Simulation summary

When O13 P3 Ti3 [No. 11] is calculated with r²SCAN+U, the theoretical least direct gap is 1.08 eV.
As measured, BaS (Fm-3m) has a smallest direct gap of 3.94 eV (NaCl type, single crystal, 2 K, direct gap at X point). When B1 BaS is calculated with r2SCAN meta-GGA, the theoretical least direct gap is 2.69 eV.
When Ir1 Sb1 Te1 [No. 198] is calculated with r²SCAN+D4, the theoretical least direct gap is 1.28 eV.
We ran HSE06 hybrid DFT on Co1 Cu2 O2 Se2 Sr2 [No. 139] and found that its theoretical least direct gap is 2.23 eV.
When Cd1 O6 Pt1 Te1 [No. 163] is calculated with HSE06 hybrid DFT, the theoretical least direct gap is 3.59 eV.
When Al1 P1 Si1 [No. 160] is calculated with HSE06 hybrid DFT, the theoretical least direct gap is 2.58 eV.
When F8 Ga1 Li5 [No. 65] is calculated with HSE06 hybrid DFT, the theoretical least direct gap is 9.47 eV.
In experiments on BaSnO3 (Pm-3m), the smallest direct gap is 3.5 eV (single crystal, onset of direct absorption, approximate, ellipsometry). We ran HSE06 hybrid DFT on cubic perovskite BaSnO$_3$ and found that its theoretical least direct gap is 2.93 eV.
As measured, Mn5 O8 (C2/m) has a density of 4.85 g/cm³ (monoclinic, 293 K). We ran r²SCANh on Mn5 O8 [No. 12] and found that its theoretical least direct gap is 2.13 eV, its density is 4.99 g/cm³ and its energy above competing phases is 3 meV/atom.
We ran HSE06 hybrid DFT on Cd2ZnO3 [Imm2] and found that its theoretical least direct gap is 1.26 eV.
When Ga2 Si1 Te1 [No. 122] is calculated with HSEsol, the theoretical least direct gap is 1.46 eV, the density is 4.86 g/cm³ and the energy above competing phases is 29 meV/atom.
When As1 Br5 Ca4 [No. 12] is calculated with HSE06 hybrid DFT, the theoretical least direct gap is 2.75 eV.
When KCr3S5 [C2/m] is calculated with HSE06 hybrid DFT, the theoretical least direct gap is 2.36 eV.
We ran HSE06 hybrid DFT on As1 K3 O4 [No. 121] and found that its theoretical least direct gap is 5.31 eV.
We ran HSE06 hybrid DFT on Fe1 O6 Pt1 Sr2 [No. 148] and found that its theoretical least direct gap is 0.50 eV, its density is 7.17 g/cm³ and its energy above competing phases is 52 meV/atom.
We ran HSE06 hybrid DFT on Mg2 Nb2 O7 [No. 14] and found that its theoretical least direct gap is 4.63 eV.
When spinel Cu$_2$GeO$_4$ [No. 141] is calculated with r2SCAN meta-GGA, the theoretical least direct gap is 1.60 eV.
We ran r²SCAN+rVV10 on orthorhombic KCaCl$_3$ and found that its theoretical least direct gap is 6.38 eV.
Experiment gives RuSbTe (P21/c) a band gap of 0.5 eV (thermal gap, from data above 500 K, resistivity vs temperature). We ran r2SCAN meta-GGA on arsenopyrite-type RuSbTe and found that its theoretical least direct gap is 0.87 eV.
We ran HSE06 hybrid DFT on Ca1 Ge1 Te2 [No. 166] and found that its theoretical least direct gap is 2.08 eV and its theoretical band gap with spin-orbit coupling is 1.86 eV.
When NaFeTi3O8 (freudenbergite, C2/m) is measured, the density is 3.97 g/cm³ (calculated from X-ray cell). We ran HSE06 hybrid DFT on NaFeTi3O8 [Cm] and found that its theoretical least direct gap is 3.96 eV, its density is 4.04 g/cm³ and its energy above competing phases is 5 meV/atom.
When ZrSeS (alloy, P-3m1) is measured, the band gap is 1.32 eV (optical absorption). When ZrSeS [P21/m] is calculated with HSE06 hybrid DFT, the theoretical least direct gap is 1.50 eV and the theoretical band gap with spin-orbit coupling is 1.18 eV.
We ran HSE06 hybrid DFT on Ag2 Hg1 S3 Si1 Te1 [No. 8] and found that its theoretical least direct gap is 1.33 eV.
We ran HSE06 hybrid DFT on Ga2 Hg1 Se3 [No. 11] and found that its theoretical least direct gap is 1.90 eV and its theoretical band gap with spin-orbit coupling is 1.90 eV.